First-principles data

MACE-MPA-0 (machine-learned potential) run on cubic IrFeCoSi [F-43m] finished: V/N = 12.4 Å³ per atom
DFT (PBE) run on orthorhombic In2AlN2Sb [Imm2] finished: electronic DOS in a window of about ±0.2 eV centered on the Fermi energy = 0.234 states/eV per atom
WC run on trigonal Cu2InScO4 [P-3m1] finished: heat of formation = -1.85 eV/atom
PET-MAD-S 1.6 (machine-learned potential) run on trigonal PbGe2Se3 [P-3m1] finished: lowest optical phonon frequency at Γ (imaginary shown as negative) = -81.27 cm-1
DFT (LDA) run on rhombohedral BiFeO3 (bismuth ferrite) [R3c] (remark: not the ground state) finished: net spin moment = 0.68 Bohr magnetons per atom [observed: BiFeO3 (perovskite): saturation moment per atom 0.01 μB (in a saturating field, 5 K, weak ferromagnetism of canted antiferromagnet, epitaxial film, SQUID magnetometry)]
DFT (PBE) run on tetragonal Sr2RuNbO6 [I4/m], +2.25% biaxial strain in the (001) plane finished: electronic DOS in a window of about ±0.2 eV centered on the Fermi energy = 0.337 states/eV per atom, near-EF spin polarization = -85.46 %, maximum spin magnetic moment on a single atom = 0.769 μ_B, strain energy = 11.56 meV per atom, average in-plane stress (tensile positive) = 6.520 GPa
DFT (PBE) run on Ga2TaNbN4 [P3m1], P3m1 order with 10% unlike pairs finished: ρ = 9.419 g/cc, ⟨dNN⟩ = 2.155 Å, a-axis length = 2.992 Å, lattice parameter c = 21.34 Å
TPSS run on tetragonal Sr2TiSnO6 [P4/mmm] finished: theoretical band-gap energy = 2.04 eV
MACE-MPA-0 (machine-learned potential) run on KMgLaH6 [P3m1] finished: heat of formation = -0.41 eV/atom
PBE+D3(BJ) run on tetragonal CuScO2 (copper scandium oxide) [P4/mmm] finished: heat of formation = -1.87 eV/atom
DFT (PBEsol) run on tetragonal WO3 [P4/ncc] finished: V/N = 13.5 Å³ per atom [observed: volume 13.74 Å³/atom (diffraction)]
DFT (PBEsol) run on rhombohedral Sn3Ge3P8 [R-3m] finished: electronic DOS in a window of about ±0.4 eV centered on the Fermi energy = 0.501 states/eV per atom
GLLB-SC run on orthorhombic BaTiO3 (BTO) [Amm2], +2.4% biaxial strain in the (001) plane, other dimensions held finished: theoretical minimum direct band gap = 4.551 eV [observed: unstrained BaTiO3 (P4mm): smallest direct gap 3.05 eV (298 K, optical absorption)]
PET-OMat-S+D3(BJ) (machine-learned potential) run on monoclinic As2Se3 (arsenic selenide) [C2/m], -2% biaxial strain in the (100) plane finished: strain energy = 5.371 meV per atom, average in-plane stress (tensile positive) = -1.878 GPa
DFT (PBE) run on cubic MgZrRuAl [F-43m], on the lattice of MgZrRuGa finished: electronic DOS in a window of about ±0.2 eV centered on the Fermi energy = 0.736 states/eV per atom, average Fermi velocity = 3.399 10⁵ m/s
SevenNet-l3i5 (machine-learned potential) run on tetragonal KLaRu2O6 [P4/mmm] finished: C44 = 51.89 GPa, Poisson's ratio (Hill) = 0.343, aggregate compressional wave velocity VP = 6.272 km/s, S-wave velocity of the polycrystalline material = 3.065 km/s, Debye temperature from elastic constants = 439.8 K
rVV10 run on trigonal GeBiGa3Te7 [P3m1] finished: heat of formation = -0.14 eV/atom
MS2 run on rhombohedral ScGa2AlO6 [R3], -0.75% biaxial strain in the (0001) plane finished: theoretical minimum direct band gap = 4.683 eV
DFT (LDA) run on rhombohedral Al5P4As [R3m] finished: electron effective mass m* = 0.32 m0
DFT (PBE) run on β-Sn3N4 [P63/m], -3% uniaxial strain along [0001] finished: ⟨ε⊥⟩ = 0.787 %
DFT (PBEsol) run on tetragonal LaYTi2O6 [P4/mmm] finished: electronic DOS in a window of about ±0.2 eV centered on the Fermi energy = 0.404 states/eV per atom
PBE+D3 run on trigonal Al3P2As [P3m1], +1.12% shear strain between [11-20] and [1-100] (remark: doubtful) finished: electron effective mass m* = 0.33 m0
DFT (r2SCAN) run on orthorhombic CaMgHfGe2 [Cmmm], -2% biaxial strain in the (001) plane finished: theoretical band-gap energy = 0.00 eV
PET-OMAD-S+D3(BJ) (machine-learned potential) run on monoclinic MgCdZn2Te4 [Pm], -0.75% biaxial strain in the (001) plane finished: V/N = 29.4 Å³ per atom
MACE-MPA-0 (machine-learned potential) run on orthorhombic Co5NiSi3 [Amm2] finished: G_VRH = 70.89 GPa, Young's modulus (Voigt–Reuss–Hill average) = 190.8 GPa, Poisson's ratio (Hill) = 0.346, aggregate compressional wave velocity VP = 6.445 km/s, S-wave velocity of the polycrystalline material = 3.129 km/s, Debye temperature from elastic constants = 468.6 K
HSEsol run on orthorhombic MgTiGeO5 [Amm2], +4.5% biaxial strain in the (100) plane finished: theoretical minimum direct band gap = 3.965 eV
WC run on MnFeCo2 [P4mm] (remark: doubtful) finished: V/N = 10.5 Å³ per atom
PET-OMAD-S (machine-learned potential) run on rhombohedral Ru4GeSi3 [R3] (remark: without LO-TO splitting) finished: top zone-centre optical mode = 425 cm-1
DFT (PBEsol) run on Pb2GeSn [P3m1] finished: electronic DOS in a window of about ±0.2 eV centered on the Fermi energy = 0.237 states/eV per atom
DFT (PBEsol) run on CuAu-ordered Ga2AsP, -4.5% biaxial strain in the (001) plane finished: electron effective mass m* = 0.32 m0
DFT (r2SCAN) run on VS2 (vanadium disulfide), ultrathin sheet (remark: doubtful) finished: vacuum work function = 5.49 eV
DFT (PBEsol) run on Hg4SSe3 [P3m1], -1.2% biaxial strain in the (0001) plane finished: V/N = 27.8 Å³ per atom